PdPt3Te8 (R-3m, rhombohedral) was studied in rMS-RPBEl, where its theoretical VBM–CBM gap equals 0.00 eV.

Within r2SCAN meta-GGA, AlZnSbSe (R3m, rhombohedral) is found to have a K0 of 56 GPa.

HfNbMnFe (F-43m) was studied in r2SCAN meta-GGA, where its heat of formation equals -0.03 eV/atom.

Pd5Co (Cmmm, orthorhombic) was studied in TPSS (remark: doubtful: the cells may be in different spin or electronic states, so their differences needn't come from the stated change), where its density of electronic states g(E) within roughly 0.2 eV on either side of the Fermi level equals 1.261 states/eV per atom, its spin polarization ratio near the Fermi energy equals -52.88 % and its largest atomic spin magnetic moment equals 2.156 μB.

Within HSE06 hybrid DFT, AlOsO4 (P2_1/c, monoclinic) (remark: doubtful: a missing or small moment may come from starting with too little spin, or none) is found to have a largest atomic spin magnetic moment of 0.787 μB.

SnCaN2 (Pmmn, orthorhombic) (in the CaTiN2 lattice) was studied in HSE06 hybrid DFT, where its theoretical direct band gap equals 2.184 eV. Measurements on unstrained SnCaN2 (R-3m) find a band gap of 2.3 eV (UV-vis diffuse reflectance).

TbNaSe2 (R-3m, rhombohedral) (-3% isotropic strain within the (11-20) plane) was studied in MACE-MPA-0 (machine-learned potential), where its E(ε) − E(0) equals 12.17 meV/atom and its avg. in-plane stress (+ = tension) equals -2.595 GPa.

Within r2SCAN+D3(BJ), C8H8ClNO6 (P-1, triclinic) (at p = 6 GPa) is found to have a mh* (harmonic average over directions) of 2.834 m₀.

Ti2Hf2Si3 (C2/m, monoclinic) was studied in WC (remark: doubtful: it includes the strain energy of another functional's geometry), where its heat of formation equals -0.63 eV/atom.

AlPu3 (P4mm, tetragonal) (under biaxial strain of +3.6% in the (001) plane, other dimensions fixed) was studied in DFT (PBEsol) (remark: doubtful), where its E(ε) − E(0) equals 31.16 meV/atom.

Within rev-vdW-DF2, ordered Sc2BiSe0.5S0.5 (I-4m2, tetragonal) (in the In4Bi2SeS lattice) is found to have a theoretical VBM–CBM gap of 0.00 eV.

Au9In3Bi2Sb (R3) (at 4 GPa) was studied in SevenNet-l3i5 (machine-learned potential), where its V/N equals 22.3 Å^3/atom.

Within DFT (PBEsol), In2MgGeN4 (Pmm2, orthorhombic) (remark: without LO-TO splitting) is found to have a highest phonon wavenumber at q = 0 (without LO–TO splitting) of 702 1/cm.

Ga6TeSe2S3 (P3m1, trigonal) (ε = +1.5% along [1-100], all other strain components zero) was studied in r2SCAN+D3(BJ), where its theoretical VBM–CBM gap equals 0.36 eV.

Within r2SCAN meta-GGA, CaBaP (P4/nmm, tetragonal) is found to have a lowest ω_opt(Γ) (< 0 if imaginary) of 58.98 1/cm.

ordered Hg0.375Cd0.625S0.875Se0.125 (P3m1, trigonal) (in the Hg3Zn5S7Se lattice) was studied in DFT-LDA, where its CBM effective mass equals 0.07 m₀.

Within r2SCAN+rVV10, Zr2TiSSe5 (P3m1, trigonal) is found to have a heat of formation of -1.52 eV/atom.

molybdenum digermanide (P6_222, hexagonal) (+1.5% isotropic strain within the (0001) plane) was studied in PET-OMAD-S (machine-learned potential), where its E(ε) − E(0) equals 5.940 meV/atom and its avg. in-plane stress (+ = tension) equals 4.162 GPa.

Within SevenNet-0 (machine-learned potential), chromium disilicide (Fddd, orthorhombic) ([010]–[100] shear strain: +3.38%) is found to have an E(ε) − E(0) of 3.178 meV/atom and a shear stress component of 2.497 GPa.

Within HSE06+D3, C5H8O3S2 (P2_1/c, monoclinic) (at p = 2 GPa) is found to have a V/N of 9.6 Å^3/atom. Measurements on C5H8O3S2 (P21/c) at ambient pressure find a volume of 11.37 Å³/atom (150 K, diffraction).

Within r2SCAN meta-GGA, Li4UO5 (I4/m) (+2.25% biaxial strain in the (001) plane, other dimensions held) is found to have a mean nearest-neighbour distance of 2.039 Å, a shortest bond length from U to its first coordination sphere of 2.027 Å and a maximum first-shell bond length around uranium of 2.220 Å.

Co3Ni2Cu (P3m1) was studied in PET-OMat-S (machine-learned potential), where its lowest ω_opt(Γ) (< 0 if imaginary) equals 68.03 1/cm.

Ga5In2P7 (R3m, rhombohedral) was studied in HLE16, where its mh* (harmonic average over directions) equals 0.397 m₀.

ordered SbGaS0.5Se2.5 (P-3m1, trigonal) (+0.5% uniaxial deformation along [11-20]) was studied in vdW-DF-cx, where its theoretical VBM–CBM gap equals 0.00 eV.

Within HSE06 hybrid DFT, calcium disulfide (Pna2_1, orthorhombic) is found to have a theoretical direct band gap of 3.281 eV.

Within r2SCAN+D3(BJ), YInCl6 (C2/c) is found to have a strong optical absorption onset E_onset at 10 μm⁻¹ of 4.771 eV, a power reflection coefficient at 589 nm of 9.029 %, a n at 589 nm of 1.859, a 589 nm extinction coefficient of 0.000, a n at 193 nm of 2.183 and a 193 nm extinction coefficient of 0.721.

Within rev-vdW-DF2, PtRuP (F-43m, cubic) (+0.5% isotropic strain within the (110) plane) is found to have a density of electronic states g(E) within roughly 0.2 eV on either side of the Fermi level of 0.351 states/eV per atom and a Fermi velocity averaged over the Fermi surface of 8.272 10⁵ m/s.

Within rSCAN, Al2In (P-3m1, trigonal) (-2% isotropic strain within the (0001) plane) is found to have a density of electronic states g(E) within roughly 0.2 eV on either side of the Fermi level of 0.396 states/eV per atom and a Fermi velocity averaged over the Fermi surface of 13.25 10⁵ m/s.

Within r2SCAN meta-GGA, Rb3TcO4 (I-42m) (+2% uniaxial strain along [100], other dimensions held) is found to have a theoretical direct band gap of 1.547 eV.

ZnCu2GeS3Te (P1, triclinic) (at p = 2 GPa) was studied in HSE06 hybrid DFT, where its lattice parameter a equals 6.674 Å, its lattice constant b equals 6.721 Å, its cell length c equals 7.691 Å, its density equals 5.013 g cm⁻³, its mean nearest-neighbour distance equals 2.307 Å and its shortest bond length from Cu to its first coordination sphere equals 2.242 Å.

face-centered cubic tungsten was studied in GFN1-xTB (tight binding) (remark: doubtful: the cell is unstable against strain in DFT), where its elastic stiffness constant C11 equals 282.6 GPa, its elastic stiffness constant C12 equals 287.0 GPa and its elastic stiffness constant C44 equals 77.70 GPa.

TiFeNiGa (F-43m) was studied in mBEEF (remark: not the ground state), where its heat of formation equals -0.53 eV/atom.